Simulation summary

Nb$_3$ZrC$_4$ [No. 166] by optB88-vdW → density of states within about 0.4 eV of the Fermi energy 0.338 states/eV per atom
NbV$_2$C$_3$ [No. 164] by DFT (PBEsol) → density of states within about 0.4 eV of the Fermi energy 0.522 states/eV per atom
Ga2 S2 Se1 Te1 Tl2 [Pma2, #28] by DFT (PBEsol) → E$_f$ -0.50 eV atom⁻¹
CuCoSi$_4$ [No. 166] by MACE-MPA-0 (machine-learned potential) → arithmetic mean of the Voigt and Reuss shear moduli 25.85 GPa, VRH-averaged elastic modulus E 72.95 GPa, single-crystal elastic constant C11 180.3 GPa, single-crystal elastic constant C12 116.2 GPa, single-crystal elastic constant C13 119.7 GPa, single-crystal elastic constant C33 159.2 GPa
MoW [No. 65], (010) facet, 6.7 Å film by EAM (force field) → surface energy σ 2.36 J/m2
Al$_2$Ga [No. 139], (001) facet, 11.7 Å film by SCAN → work function 4.37 eV
Zn$_4$CdMgO$_6$ [No. 25], neutral oxygen-site vacancy ($\mathrm{V_{O}}$) (next to 1 Mg and 3 Zn), 24-atom cell by DFT (PBEsol) → computed largest energy gap near the Fermi level 0.759 eV, computed gap between the highest occupied and lowest unoccupied levels 0.759 eV
Ga₂AlInO₆ [R3, rhombohedral] by GW (G0W0 from PBE) → computed VBM–CBM gap 4.03 eV
Ga$_7$As$_2$P$_2$Sb$_3$ [No. 1] by PET-OMAD-S (machine-learned potential) → arithmetic mean of the Voigt and Reuss shear moduli 35.18 GPa, VRH-averaged elastic modulus E 88.32 GPa, maximum zone-centre phonon frequency ω$_{max}$ of the modelled cell 343.6 cm-1, ΔH$_{mix}$ relative to Ga$_7$As$_4$Sb$_3$ (R3) and Ga$_7$P$_4$Sb$_3$ (R3) 0.828 meV atom⁻¹, ν (Hill average) 0.255, empirically predicted hardness H$_V$ 5.312 GPa
InBi$_2$Sb$_3$Te$_9$ [No. 8], two-dimensional crystal, 2 layers by r²SCAN+D4 (remark: doubtful) → electron affinity (EA) 4.82 eV
SnAg$_3$P$_7$ [No. 11] by MACE-MPA-0 (machine-learned potential) → volume 20.6 Å^3/atom [observed: volume 19.82 Å³/atom (diffraction)]
L12 FePd$_3$ [No. 221], (111) facet, 8.8 Å film by LDA (VWN) (remark: doubtful: it includes the strain energy of another functional's geometry) → surface energy σ 1.93 J/m2
Al1 As1 Ga1 In2 Sb3 [Pm, #6] by PET-OMAD-S (machine-learned potential) → volume 30.0 Å^3/atom
GeNiSi, (110)-oriented film, about 8 Å thick, with Fe for the outermost Si by AM05 → work function 4.51 eV
HgCd$_2$Se$_3$ [No. 156] by PET-OMat-S (machine-learned potential) → B$_0$ 43 GPa
GeSiO$_4$ [No. 113] by DFT (PBEsol) → unit cell dimension a 4.305 Å, unit-cell parameter c 5.581 Å